Calculated properties

wurtzite MgTe was studied in HSE06, where its lattice constant a equals 4.573 Å, its lattice constant c equals 7.441 Å, its density equals 3.744 g/cm³, its mean distance to the nearest neighbour equals 2.795 Å, its shortest distance from Mg to its first shell of neighbours equals 2.795 Å and its longest distance from Mg to its first shell of neighbours equals 2.801 Å. In the lab, it shows a = 4.54, c = 7.395 Å and a density of 3.86 g/cm³ (wurtzite, calculated density).
TaTcIrIn [P4₂/mmc, #131] was studied in PBEsol, where its density of states within about 0.2 eV of the Fermi level equals 0.156 states/eV per atom.
Within r2SCAN, MnTiVS₄ [Cm, #8] is found to have a calculated band gap of 0.00 eV.
CaLaAgSSe₂ [Cmcm, #63] was studied in WC, where its calculated band gap equals 1.41 eV.
WAu3 [Pmmn] was studied in EAM (force field), where its shear modulus (Hill average) equals 30.49 GPa, its Young's modulus (Hill average) equals 86.20 GPa, its Poisson's ratio (Hill average) equals 0.413, its longitudinal speed of sound in a polycrystal equals 3.354 km/s, its transverse speed of sound in a polycrystal equals 1.289 km/s and its elastic Debye temperature equals 167.5 K.
Within r2SCAN, Hg₄GeSTe₄ [I4mm, #107] is found to have a volume of 28.1 Å³/atom.
MoAu₈ [I4/mmm, #139] was studied in r2SCAN (remark: doubtful: it includes the strain energy of another functional's geometry), where its energy of formation equals 0.21 eV/atom.
Nb2MoWSe10 [P-4m2] was studied in PBEsol, where its volume equals 27.9 Å³/atom.
Within PBEsol, Hf6Co4Cu5Au [Amm2] (at 16 GPa) is found to have a calculated band gap of 0.00 eV.
Within r2SCAN-L, La₂CuSn₆ [Amm2, #38] (biaxially strained by +3% in the (001) plane) is found to have a density of states within about 0.2 eV of the Fermi level of 0.327 states/eV per atom.
Ta4Nb7 [P-1] (at 12 GPa) was studied in r2SCAN, where its lattice constant a equals 2.814 Å, its lattice constant b equals 7.050 Å, its lattice constant c equals 9.580 Å, its density equals 12.19 g/cm³, its mean distance to the nearest neighbour equals 2.784 Å and its shortest distance from Ta to its first shell of neighbours equals 2.786 Å.
Within r2SCAN, Ti₅Te₄ [I4/m, #87] (-3% axial strain along [110] at fixed cross-section) is found to have a density of states within about 0.2 eV of the Fermi level of 0.685 states/eV per atom, an energy relative to the unstrained cell of 9.015 meV/atom and a uniaxial stress, positive in tension of -4.335 GPa.